In experiments on unstrained BN (cubic, F-43m), the band gap is 6.0 eV. zinc-blende boron nitride (+1% biaxial strain in the (001) plane, other dimensions held) was studied in DFT-PBEsol, where its calculated band gap E_g equals 4.09 eV.

As measured, unstrained Mo (Im-3m) has a band gap of 0 eV (a metal, no gap). Mo (molybdenum) (space group Im-3m, #229) (-0.8% biaxial strain in the (001) plane) was studied in DFT-PBEsol, where its calculated band gap E_g equals 0.00 eV.

Within DFT-r2SCAN, SrHgO2 (space group R-3m, #166) (+0.75% biaxial strain in the (0001) plane) is found to have a calculated band gap E_g of 2.69 eV.

Experiment gives AlAs (F-43m) a band gap of 2.15 eV (300 K). zinc-blende aluminum arsenide was studied in GW (G0W0@PBE), where its calculated band gap E_g equals 1.98 eV.

In the lab, unstrained CdTe (F-43m) shows a band gap of 1.5 eV (bulk). zinc-blende CdTe (space group F-43m) (-1.5% uniaxial strain along [001]) was studied in PBE0@PBE, where its calculated band gap E_g equals 2.12 eV.

As measured, InTe (I4/mcm) has a band gap of 0.22 eV (polycrystal, optical absorption). rock-salt indium monotelluride was studied in WC+SOC, where its calculated band gap E_g equals 0.00 eV.

CaZn2As2 (space group P-3m1, #164) (at 6 GPa) was studied in GW (G0W0@PBE), where its calculated band gap E_g equals 1.19 eV.

GaAl2AsSb2 (space group Cm, #8) was studied in HSE06@PBE, where its calculated band gap E_g equals 1.37 eV.

KLiTe (space group P4/nmm, #129) was studied in PBE0@PBE, where its calculated band gap E_g equals 4.03 eV.

In the lab, unstrained Ag (Fm-3m) shows a band gap of 0 eV (a metal, no gap). Within PBE+D3(BJ), Ag (space group Fm-3m) (-1% biaxial strain in the (001) plane) is found to have a calculated band gap E_g of 0.00 eV.

Within PBE0, Li3P (lithium phosphide) (space group Fm-3m, #225) is found to have a calculated band gap E_g of 2.91 eV.

Experimentally, SiO2 (quartz, P3121) has a band gap of 9.0 eV (approximate). beta-cristobalite silicon dioxide (space group I-42d, #122) was studied in GW (G0W0@LDA), where its calculated band gap E_g equals 9.17 eV.

Experiment gives TlCl (cubic, Pm-3m) a band gap of 3.2 eV. Within DFT-r2SCAN, rock-salt thallium(I) chloride is found to have a calculated band gap E_g of 2.71 eV.

In the lab, RbYS2 (R-3m) shows a band gap of 4.04 eV (doped, band edge in photoluminescence excitation). Within HSE06@PBE, RbYS2 (space group R-3m) (on the lattice of KYS2) is found to have a calculated band gap E_g of 3.27 eV.

Experimentally, unstrained CdCl2 (R-3m) has a band gap of 6.4 eV (single crystal, near-normal-incidence reflectance). CdCl2 (space group Pnnm) (on the lattice of CaCl2) was studied in HSE06@PBE, where its calculated band gap E_g equals 3.46 eV.

Measurements on unstrained ZnGeN2 (orthorhombic, Pna21) find a band gap of 3.3 eV. Within PBE+U, ZnGeN2 (zinc germanium nitride) (space group R-3m, #166) (-0.5% biaxial strain in the (0001) plane) is found to have a calculated band gap E_g of 0.89 eV.

As measured, SrCl2 (Fm-3m) has a band gap of 7.5 eV (Cl K and L2). Within HSE06@PBE, cubic strontium chloride is found to have a calculated band gap E_g of 6.69 eV.

Within PBE+D4, ordered Na0.5Li0.5Cl (space group P4/mmm, #123) is found to have a calculated band gap E_g of 5.44 eV.

Experiment gives unstrained SrTe (Fm-3m) a smallest direct gap of 3.6 eV (optical spectroscopy). rock-salt strontium telluride (space group Fm-3m, #225) (-1.2% biaxial strain in the (110) plane) was studied in DFT-PBE, where its calculated band gap E_g equals 1.68 eV.

Within TPSS, AlBP2 (space group R3m) (+0.8% uniaxial strain along [0001]) is found to have a calculated band gap E_g of 0.47 eV.

MgCd2S3 (space group I-4m2, #119) was studied in DFT-r2SCAN, where its calculated band gap E_g equals 2.27 eV.

When GaAs0.75Sb0.25 (alloy, F-43m) is measured, the band gap is 1.08 eV (film, 300 K, photoemission). Within vdW-DF2, Ga4SbAs3 (space group P-43m) is found to have a calculated band gap E_g of 0.00 eV.

In experiments on unstrained W (Im-3m), the band gap is 0 eV (a metal, no gap). Within DFT-PBE, W (space group Im-3m) (-2% biaxial strain in the (001) plane) is found to have a calculated band gap E_g of 0.00 eV.

Experiment gives ZnO (wurtzite, P63mc) at ambient pressure a band gap of 3.44 eV (direct, low temperature). Within PBE+D3(BJ), wurtzite ZnO (space group P63mc) (at 4 GPa) is found to have a calculated band gap E_g of 0.84 eV.